compound & space group & case & theory & remark & result & experimental value \\
\hline
Cd4HgTe5 & Imm2, orthorhombic & - & DFT (PBEsol) & - & Debye temperature from elastic constants 154.9 K & - \\
B1 YBi & - & (001) surface, film 12.7 angstroms in thickness & DFT (PBEsol) & doubtful: it includes the strain energy of another functional's geometry & E_surf 0.6 J m⁻² & - \\
CdZn2Se3 & Imm2, orthorhombic & (010) surface, film 6.2 angstroms in thickness & PBEsol+D3(BJ) & - & E_surf 0.8 J m⁻² & - \\
WSSe & R3m, rhombohedral & 2D sheet, 1 ML & RPBE & doubtful & CBM depth below vacuum 3.1 eV & - \\
SrCaSn2O6 & Fm-3m, cubic & - & WC & doubtful: it includes the strain energy of another functional's geometry & ΔH_mix relative to CaSnO3 (Pm-3m) and SrSnO3 (Pm-3m) 1.008 meV atom⁻¹ & - \\
Ta2AsP & P-6m2 & (11-20) surface, 10.0 Å film & DFT (PBEsol) & - & electron work function 4.3 eV & - \\
PtCu5 & Cmmm & (010) surface, 10.8 Å film & DFT (PBEsol) & doubtful: the k-mesh, or the interpolation on it, may be too coarse & electronic DOS in a window of about ±0.2 eV centered on the Fermi energy 0.365 states/eV per atom & - \\
Al5InGa2Se8 & - & 2D sheet & PBE+D3(BJ) & - & effective mass of electrons 0.54 mₑ & - \\
InN & F-43m, cubic & (110) surface, film 3.5 angstroms in thickness & BLYP & - & E_surf 0.9 J m⁻² & - \\
Sn2AsPCl2 & Pm, monoclinic & 2D sheet, 1 ML & HSE06+D3(BJ)-ATM & - & calculated bandgap energy 2.4 eV & - \\
Ag & - & Pd_Ag center, substitution level 1/27 & PW91 & doubtful & electronic DOS in a window of about ±0.4 eV centered on the Fermi energy 0.238 states/eV per atom & - \\
CsCdBr3 & P63/mmc & (10-10) surface, 6.8 Å film & DFT (PBE) & - & CBM depth below vacuum 2.6 eV & - \\
Sb4Se5S & - & sheet & HSE06@PBE & - & CBM depth below vacuum 4.1 eV & - \\
Al4GeO8 & C2/m, monoclinic & (001) surface, film 22.7 angstroms in thickness & rigid-ion Morse (force field) & - & E_surf 2.4 J m⁻² & - \\
TiSiO4 & Cmmm, orthorhombic & (010) surface, film 15.6 angstroms in thickness & DFT (PBE) & - & calculated Eg^dir 0.903 eV & - \\
CuIn2PS2 & I-4m2, tetragonal & - & DFT (PBEsol) & - & cell length a 4.016 Å; c-axis lattice parameter 16.59 Å & - \\
MnFeB2 & Pmc21, orthorhombic & (010) surface, film 8.1 angstroms in thickness & DFT (PBEsol) & - & calculated bandgap energy 0.0 eV & - \\
alpha-Ga2O3 & R-3c, rhombohedral & (0001) surface, film 9.0 angstroms in thickness & HSE06@PBE & - & calculated bandgap energy 4.6 eV & bulk Ga2O3 (α, corundum, R-3c): band gap = 5.1 eV \\
GaAlP2 & Cm & - & PET-OMAD-S (machine-learned potential) & - & volume 20 Å3/atom & - \\
SrAl2B2O7 & R32, rhombohedral & - & DFT (PBEsol) & - & cell length a 4.905 Å; c-axis lattice parameter 24.14 Å & a = 4.904, c = 23.935 Å (diffraction) \\
As & - & (11-20) film, about 10 Å thick, with P for the outermost As & DFT-LDA & doubtful & electron work function 5.2 eV & - \\
MgO & - & (110) surface, film 6.0 angstroms in thickness & PW91 & doubtful: it includes the strain energy of another functional's geometry & E_surf 2.1 J m⁻² & MgO (Fm-3m): mean surface energy = 1 J/m² (298 K, in vacuum or inert gas) \\
WMo & Imma, orthorhombic & (001) surface, film 9.0 angstroms in thickness & DFT (r2SCAN) & doubtful & electronic DOS in a window of about ±0.2 eV centered on the Fermi energy 0.778 states/eV per atom & - \\
InGaSe2 & R3m, rhombohedral & 2D sheet, 1 ML & PBE+D3(BJ) & doubtful & ionization potential (IP) 6.0 eV & - \\